According to PET-OMAD-S (machine-learned potential), AuCu3-type ScIn₃ has an isotropic shear modulus μ (Hill approximation) of 26.52 GPa, a Hill-averaged Young's modulus of 69.76 GPa, an elastic stiffness coefficient c11 of 95.53 GPa, an elastic stiffness coefficient c12 of 46.62 GPa, an elastic stiffness coefficient c44 of 28.00 GPa and a Poisson's ratio from the Hill-averaged bulk and shear moduli of 0.315.
According to PET-OMAD-S (machine-learned potential), beta-CdIn₂Se₄ (I4̄) has an isotropic shear modulus μ (Hill approximation) of 16.06 GPa, a Hill-averaged Young's modulus of 40.55 GPa, an elastic stiffness coefficient c11 of 39.42 GPa, an elastic stiffness coefficient c12 of 20.48 GPa, an elastic stiffness coefficient c13 of 23.07 GPa and an elastic stiffness coefficient c33 of 44.87 GPa.
According to PET-OMAD-S (machine-learned potential), rhombohedral AlCu (R3̄m) has an isotropic shear modulus μ (Hill approximation) of 55.36 GPa, a Hill-averaged Young's modulus of 143.9 GPa, an elastic stiffness coefficient c11 of 195.6 GPa, an elastic stiffness coefficient c12 of 111.6 GPa, an elastic stiffness coefficient c13 of 39.59 GPa and an elastic stiffness coefficient c33 of 308.1 GPa. In experiments on AlCu (body-centred orthorhombic), the Young's modulus is 138 GPa.
According to DFT-PBEsol, tetragonal AlBN₂ (P4̄m2) (+1.5% (001) biaxial strain) has an isotropic shear modulus μ (Hill approximation) of 174.7 GPa, a Hill-averaged Young's modulus of 424.6 GPa, an elastic stiffness coefficient c11 of 514.5 GPa, an elastic stiffness coefficient c12 of 41.68 GPa and an elastic stiffness coefficient c13 of 166.0 GPa.
According to DFT-PBEsol, rock salt CsF (Fm3̄m) has an isotropic shear modulus μ (Hill approximation) of 10.97 GPa, a Hill-averaged Young's modulus of 28.86 GPa, an elastic stiffness coefficient c11 of 50.40 GPa, an elastic stiffness coefficient c12 of 13.87 GPa, an elastic stiffness coefficient c44 of 7.70 GPa and a Poisson's ratio from the Hill-averaged bulk and shear moduli of 0.315. Experiment gives it a shear modulus of 9.61 GPa (NaCl structure, polycrystal, 298 K, Voigt-Reuss-Hill average of single-crystal constants, from single-crystal elastic constants), a Young's modulus of 25.41 GPa (NaCl structure, polycrystal, 298 K, Voigt-Reuss-Hill average of single-crystal constants, from single-crystal elastic constants), a C11 of 44.06 GPa (NaCl structure), a C12 of 13.8 GPa (NaCl structure, single crystal, 298 K, adiabatic, ultrasonic), a C44 of 7.58 GPa (rocksalt) and a Poisson's ratio of 0.318 (Voigt-Reuss-Hill average of Haussühl's measured elastic constants).
At the PET-OMAD-S (machine-learned potential) level, La6AlInN2 (Fm-3m) shows an isotropic shear modulus μ (Hill approximation) of 30.60 GPa, a Hill-averaged Young's modulus of 79.35 GPa, a frequency of the highest optical mode at Γ in the computed cell of 329.9 cm⁻¹, a mixing enthalpy with respect to Pm3̄m La₃InN and Pm3̄m La₃AlN of -0.340 meV per atom, a Poisson's ratio from the Hill-averaged bulk and shear moduli of 0.297 and a polycrystalline longitudinal elastic wave velocity vl of 4.083 km/s.
According to PET-OMAD-S (machine-learned potential), HgZnSe2 (P3m1) has an isotropic shear modulus μ (Hill approximation) of 19.08 GPa, a Hill-averaged Young's modulus of 51.30 GPa, an elastic stiffness coefficient c11 of 77.41 GPa, an elastic stiffness coefficient c12 of 43.50 GPa, an elastic stiffness coefficient c13 of 38.66 GPa and an elastic stiffness coefficient c33 of 100.9 GPa.
According to DFT-PBEsol, antifluorite Li2S (Fm-3m) has an isotropic shear modulus μ (Hill approximation) of 33.66 GPa, a Hill-averaged Young's modulus of 79.89 GPa, an elastic stiffness coefficient c11 of 86.08 GPa, an elastic stiffness coefficient c12 of 20.70 GPa and an elastic stiffness coefficient c44 of 34.33 GPa.